DFT results

LDA run on Cu2NiPt in P4/mmm (remark: doubtful: the average over energy may be far from the value at the Fermi level itself, and can even change the other way) finished: density of states within about 0.2 eV of the Fermi energy = 1.178 states/eV per atom
PBEsol run on Cs3As in Fm-3m (remark: without LO-TO splitting) finished: highest phonon wavenumber at q = 0 (without LO–TO splitting) = 81 cm-1
HISS run on Mg2Hg2RhNi in C2 finished: calculated E_g = 0.0 eV
PBEsol run on MgY2GeO6 in R-3 (remark: without LO-TO splitting) finished: highest phonon wavenumber at q = 0 (without LO–TO splitting) = 711 cm-1
BEEF-vdW run on Hf2GaN in R-3m finished: density of states within about 0.2 eV of the Fermi energy = 0.375 states/eV per atom, ⟨v_F⟩ = 5.046 10⁵ m/s, Drude ħω_p (rms average over x, y and z) = 4.411 eV, bare in-plane plasma frequency ω_p,ab = 4.522 eV, c-axis unscreened plasma energy = 4.180 eV, orientation-averaged ρλ product = 15.71 10⁻¹⁶ Ω m²
PBEsol run on BaSrTa2N2O4 in I4mm finished: calculated direct band gap = 0.980 eV [lab value: BaSrTa2N2O4 (alloy, Pm-3m): band gap 1.95 eV (diffuse reflectance)]
PBEsol run on Ag3TiF7 in R3m finished: mean atomic volume = 13 A^3/atom
PET-MAD-S 1.6 (machine-learned potential) run on Ti2VMo2 in R-3m finished: Voigt–Reuss–Hill shear modulus = 31.55 GPa, Hill Young's modulus E_H = 88.49 GPa, elastic stiffness constant C11 = 189.6 GPa, elastic stiffness constant C12 = 137.1 GPa, elastic stiffness constant C13 = 122.9 GPa, elastic stiffness constant C33 = 213.8 GPa
PBEsol run on Zn4S3Se in P3m1 (remark: without LO-TO splitting) finished: highest phonon wavenumber at q = 0 (without LO–TO splitting) = 334 cm-1
LDA run on Na2AuCoO4 in Pm (remark: doubtful: it includes the strain energy of another functional's geometry) finished: formation enthalpy = -1.2 eV per atom
HSE06 run on InB4NAs4 in R3m, -2.4% (10-10) biaxial strain finished: calculated direct band gap = 1.088 eV, strain energy = 18.32 meV atom⁻¹, ⟨σ_∥⟩ (tension positive) = -9.044 GPa
PBEsol run on Ga3NPSb in P3m1, under 2 GPa finished: minimum optical phonon frequency ω_min at the Γ point (imaginary modes negative) = 41.68 cm-1